Measurements on NaCl (Fm-3m) find a longitudinal speed of sound of 4.53 km/s (298 K), a transverse speed of sound of 2.7 km/s (298 K) and a Debye temperature of 306 K (from elastic constants, from Voigt-Reuss-Hill speeds of measured elastic constants). Within DFT-PBE, rocksalt sodium chloride is found to have a longitudinal speed of sound in a polycrystal of 4.574 km/s, a transverse speed of sound in a polycrystal of 2.635 km/s and an elastic Debye temperature of 306.7 K.